Within r²SCAN, double perovskite Ba2InSbO6 is found to have a volume of 14.2 Å³ per atom.
Within r²SCAN, Sm4Be2Al2O11 (C2, No. 5) is found to have a shear modulus of 105 GPa and a Young's modulus of 264 GPa.
Li13Cu4MgAl15Se7S25 (P1, No. 1) was studied in r²SCAN, where its formation energy equals -1.29 eV per atom.
LaPtSi (I41md) was studied in r²SCAN, where its calculated band gap equals 0.00 eV. As measured, it has a band gap of 0 eV (tI12, a metal, no gap).
Within r²SCAN, rock-salt MgSe (Fm-3m) is found to have a calculated band gap of 2.47 eV. Experimentally, MgSe (zinc blende, F-43m) has a band gap of 4.05 eV (300 K).
Lu3AlO6 (Cmc21, No. 36) was studied in r²SCAN, where its volume equals 12.4 Å³ per atom.
Mg3HfBe2B26 (P-1) was studied in HSE, where its calculated least direct gap equals 1.44 eV and its calculated band gap with spin-orbit coupling equals 1.18 eV.
AgCd2InSe4 (I-42m, No. 121) was studied in r²SCAN, where its formation energy equals -0.65 eV per atom.
Within r²SCAN, Zr5Al13Ge2 (I-4, No. 82) is found to have a mean energy of a set of vacancies of 0.74 eV.
Y2C3I (C2/m, No. 12) (no spin) was studied in r2SCAN+rVV10, where its formation energy equals -0.49 eV per atom.
Ca3Zn4 (Immm, No. 71) was studied in r²SCAN, where its volume equals 24.3 Å³ per atom.
Within r²SCAN, high-temperature hexagonal BaAl2O4 is found to have a volume of 14.9 Å³ per atom. Experimentally, it has a volume of 14.82 Å³/atom (diffraction).